Formula & Symmetry & System & Method & Remark & Result & observed \\
\hline
orthorhombic Sm$_{3}$Os & Pnma, #62 & - & isotropic Eliashberg theory in r²SCAN & - & T$_{c}$ (iso. Eliashberg, r2SCAN) 0.4 K & - \\
orthorhombic LaTe$_{3}$ & Cmcm, #63 & - & r²SCAN, for the best-conducting or the mean polarisation & above a zero of ε1 at 2.58 eV that is too damped to count & energy of the lowest-lying plasmon mode for the most conducting or the mean polarization 15.12 eV & - \\
rhombohedral CaGe$_{2}$S$_{2}$ & R-3m, #166 & - & G0W0@HSE06 with spin-orbit coupling & - & signed inversion gap at the G0W0 level (negative when bands are inverted) 0.48 eV; energy margin of the topological classification (G0W0) 0.48 eV & - \\
tetragonal BeGe$_{2}$Si$_{3}$As$_{2}$ & P-4m2, #115 & - & r2SCAN meta-GGA & - & volumetric mass density 4.00 g cm⁻³; energy above the convex hull of competing phases 23 meV atom⁻¹; cohesive energy per atom 4.04 eV/atom & - \\
high-pressure delta-V$_{2}$O$_{5}$ & - & - & r²SCAN+rVV10 & - & cell volume per atom 10.1 Å³ per atom & V2O5 (Pmmn): volume = 12.65 Å³/atom (diffraction) \\
monoclinic Pt$_{2}$GeP$_{2}$S & P2$_{1}$, #4 & - & HSE06 hybrid DFT & - & magnetic moment per atom 0.00 μB/atom & - \\
orthorhombic GeBrF & Pna2$_{1}$, #33 & - & r2SCAN meta-GGA & - & E$_{form}$ -1.36 eV/atom & - \\
tetragonal Be$_{2}$NiO$_{3}$ & P-4m2, #115 & - & r2SCAN meta-GGA & - & E$_{form}$ -2.32 eV/atom & - \\
triclinic Cs$_{2}$AgSbSe$_{4}$ & P-1, #2 & - & r²SCAN+rVV10 & - & E$_{form}$ -0.78 eV/atom & - \\
orthorhombic RaGeO$_{3}$ & P2$_{1}$2$_{1}$2$_{1}$, #19 & - & r2SCAN meta-GGA & - & bulk modulus B 53 GPa & - \\
rhombohedral IrWO$_{6}$ & R-3, #148 & - & r²SCAN+U & - & magnetic moment per atom 0.00 μB/atom & - \\
zincblende GeC & - & carriers: both & PBEsol, with HSE06's band energies & - & mobility of electrons along the most favourable axis, calculated with full matrix elements 980 cm²/(V s); product of the electron mobility and the 3/2 power of the relative DOS effective mass 660 cm²/(V s); electron transport lifetime τ$_{tr}$ 180 fs; magnitude of the Seebeck coefficient at an electron concentration of 10¹⁸ cm⁻³ in that model 400 μV K⁻¹; relative contribution of acoustic phonons to the resistivity for conduction electrons, to the nearest 5 per cent 55 %; DOS effective mass m*$_{d}$ of electrons with HSE06 band energies 0.77 m0 & - \\